Simulation summary

Task: estimate the DFT-HSE06 result for NaLu2HF6 (space group P1).
Answer: volume per atom 12.1 Å³/atom

Q: What does DFT-r2SCAN give for La2SnO2S3 (space group Cmc21)?
A: The volume per atom is 20.8 Å³/atom.

Task: estimate the r2SCAN+U+rVV10 result for alpha-chromium tetrafluoride.
Answer: volume per atom 11.9 Å³/atom
When CrF4 (C2/c) is measured, the volume is 12.42 Å³/atom (diffraction).

Task: estimate the r2SCAN+rVV10 result for CsLiSnF6 (space group F-43m).
Answer: volume per atom 16.3 Å³/atom

Task: estimate the DFT-r2SCAN result for TaV2CAs (space group Cmcm).
Answer: volume per atom 12.8 Å³/atom

Task: estimate the DFT-r2SCAN result for Co2TiIn (space group Fm-3m).
Answer: volume per atom 14.0 Å³/atom

Q: What does DFT-PBE give for Cs9I4Cl5 (space group I4/mmm)?
A: The volume per atom is 82.9 Å³/atom.

Q: What does DFT-r2SCAN give for BaIn2Se4 (space group Cccm)?
A: The volume per atom is 32.1 Å³/atom.

Q: What does DFT-r2SCAN give for magnesium metaphosphate (space group C2)?
A: The volume per atom is 13.4 Å³/atom.

Task: estimate the DFT-r2SCAN result for LiCoN (space group Pnma).
Answer: volume per atom 9.2 Å³/atom

Task: estimate the DFT-r2SCAN result for AcCuNb2O7 (space group Amm2).
Answer: volume per atom 14.9 Å³/atom

Task: estimate the DFT-HSE06 result for Sr2MgF6 (space group I4/mmm).
Answer: volume per atom 13.5 Å³/atom